DFT results

1. MgZnO2 in P-6m2, -1% biaxial strain in the (0001) plane: DFT-PBEsol mean electron effective mass 0.24 electron masses
2. iron pyrite (FeS₂): DFT-PBEsol calculated smallest direct gap 0.323 eV
3. antifluorite K₂Te: HSE06@PBE calculated band gap 3.0 eV
4. ScCuSn in F-43m: PET-OMAD-S (machine-learned potential) bulk modulus 82 GPa
5. Li4Zn4AsP3 in P-43m: PET-OMAD-S (machine-learned potential) transverse speed of sound in a polycrystal 3.509 km/s, elastic Debye temperature 461.1 K
6. fcc Cu, biaxial ε_∥ = -0.8%, (001) plane: MACE-MPA-0 (machine-learned potential) volume 12 Å³ per atom [lab value: unstrained Cu (Fm-3m): volume 11.83 Å³/atom (diffraction)]
7. tetragonal GaAl₃N₄ in I4̄2m, biaxial ε_∥ = -1.5%, (100) plane: DFT-PBEsol volume 11 Å³ per atom
8. hexagonal Rh₃Ni in P6̄m2: DFT-r2SCAN density of states within about 0.2 eV of the Fermi level 1.776 states/eV per atom, mean Fermi velocity 2.868 10⁵ m/s